Be2Hg4TeSe5 (Cm), -1.5% equibiaxial strain in (001); DFT-HSE06 (remark: without LO-TO splitting); top zone-centre optical mode 508 cm^-1
1T-NbTe2 (P-3m1), under an applied pressure of 1 GPa; optB88-vdW (remark: without LO-TO splitting); top zone-centre optical mode 247 cm^-1; vs lab value: NbTe2 (monoclinic distorted 1T, C2/m) at ambient pressure: highest zone-centre phonon 254.1 cm⁻¹ (Raman spectroscopy)
TaPt2Ag (I4/mmm), at the lattice parameters of HfPt2Ag; DFT-r2SCAN (remark: without LO-TO splitting); top zone-centre optical mode 171 cm^-1
NiAs-type SnCu (P63/mmc), -2.4% biaxial strain in the (10-10) plane; DFT-PBEsol (remark: without LO-TO splitting); top zone-centre optical mode 267 cm^-1